According to SCAN+rVV10, Mg2Sc [Cmcm, orthorhombic] has a density of states within about 0.2 eV of the Fermi level of 0.702 states/eV per atom.
At the r²SCAN+SOC level, NbNi3 [Pmmn] (-0.8% biaxial strain in the (010) plane) shows a density of states within about 0.2 eV of the Fermi level of 0.630 states/eV per atom, an energy relative to the unstrained cell of 2.162 meV/atom and a mean in-plane stress, positive in tension of -3.436 GPa.
At the r²SCAN+SOC level, Ba2IN2 [C2/c, monoclinic] shows a density of states within about 0.2 eV of the Fermi level of 0.452 states/eV per atom.
According to HISS, GaTi5 [Cmmm, orthorhombic] has a density of states within about 0.2 eV of the Fermi level of 0.840 states/eV per atom.
At the DFT (PBEsol) level, MoRuTi2 [Fm-3m, cubic] shows a density of states within about 0.2 eV of the Fermi level of 0.932 states/eV per atom, a mean Fermi velocity of 4.882 10⁵ m/s, a shear modulus (Hill average) of 74.08 GPa, a Young's modulus (Hill average) of 198.9 GPa, an elastic constant C11 of 350.2 GPa and an elastic constant C12 of 140.6 GPa.
At the r²SCAN+D3(BJ) level, HfSeTe [P3m1, trigonal] (at p = 6 GPa) shows a density of states within about 0.2 eV of the Fermi level of 0.217 states/eV per atom.
According to OFR2, PdSnY2 [Amm2, orthorhombic] has a density of states within about 0.2 eV of the Fermi level of 0.564 states/eV per atom and a mean Fermi velocity of 3.358 10⁵ m/s.
As measured, unstrained Fe3Pt (Pm-3m) has an ordered moment of 2.7 μB (for Fe). According to hybrid DFT (HSE06), L12-ordered Fe3Pt (under biaxial strain of +1.5% in the (111) plane) has a density of states within about 0.2 eV of the Fermi level of 0.254 states/eV per atom, a spin polarisation near the Fermi level of -34.56 % and a largest spin moment on one atom of 3.274 μB.
According to hybrid DFT (HSE06), Pd2Sc2Zn [Immm, orthorhombic] has a density of states within about 0.2 eV of the Fermi level of 0.513 states/eV per atom.
At the DFT (r2SCAN) level, MgLaSn [P4/nmm] shows a density of states within about 0.2 eV of the Fermi level of 0.859 states/eV per atom, a Drude plasma energy (mean over directions) of 2.583 eV, a Drude plasma energy (in the basal plane) of 2.772 eV, a Drude plasma energy (along c) of 2.158 eV, a resistivity times mean free path, ρλ (mean over directions) of 24.50 10⁻¹⁶ Ω m² and a resistivity times mean free path, ρλ (in the basal plane) of 21.98 10⁻¹⁶ Ω m².
At the DFT (r2SCAN) level, GaGeV4 [P4/mmm, tetragonal] (under biaxial strain of -2% in the (001) plane) shows a density of states within about 0.2 eV of the Fermi level of 0.679 states/eV per atom, an energy relative to the unstrained cell of 11.75 meV/atom and a mean in-plane stress, positive in tension of -7.222 GPa.
According to hybrid DFT (HSE06), Co6TaW [P4/mmm, tetragonal] has a density of states within about 0.2 eV of the Fermi level of 0.580 states/eV per atom.